{"compound": "Cs2K2Cd4AsP3", "space_group": "Cm", "method": "HISS", "average volume per atom [Å^3/atom]": 30.7}
{"compound": "Ba2PdAuP2", "space_group": "P-6m2", "method": "r2SCAN", "average volume per atom [Å^3/atom]": 25.1}
{"compound": "CuHg2InSe4", "space_group": "I-4", "system": "+1% biaxial strain in the (001) plane", "method": "r2SCAN", "average volume per atom [Å^3/atom]": 27.1}
{"compound": "orthorhombic SiS2", "space_group": "Ibam", "system": "+3% uniaxial strain along [100]", "experiment": "unstrained SiS2 (Ibam): volume 24.96 Å³/atom (diffraction)", "method": "PET-MAD-S 1.6+D3(BJ) (machine-learned potential)", "average volume per atom [Å^3/atom]": 24.8}
{"compound": "BeHgZnS3", "space_group": "Imm2", "system": "+1.5% biaxial strain in the (100) plane", "method": "PET-OMAD-S (machine-learned potential)", "average volume per atom [Å^3/atom]": 19.5}
{"compound": "Y2ZrInO", "space_group": "P4/mmm", "method": "MACE-MPA-0 (machine-learned potential)", "average volume per atom [Å^3/atom]": 20.9}
{"compound": "InAuAs2", "space_group": "P2/m", "method": "PBEsol", "average volume per atom [Å^3/atom]": 21.7}
{"compound": "ordered Hg0.75Zn0.25Se", "space_group": "R3m", "method": "PBEsol", "average volume per atom [Å^3/atom]": 27.2}
{"compound": "BaAl2O4", "space_group": "P6322", "experiment": "volume 14.82 Å³/atom (diffraction)", "method": "PBEsol", "average volume per atom [Å^3/atom]": 14.8}
{"compound": "BaTaNO2", "space_group": "P4mm", "method": "SCAN", "average volume per atom [Å^3/atom]": 14.3}
{"compound": "V2Ir3Si", "space_group": "P4/mmm", "method": "LAK", "average volume per atom [Å^3/atom]": 13.7}
{"compound": "Mg6ZnSi", "space_group": "Pm-3", "method": "MS-PBEl", "average volume per atom [Å^3/atom]": 20.3}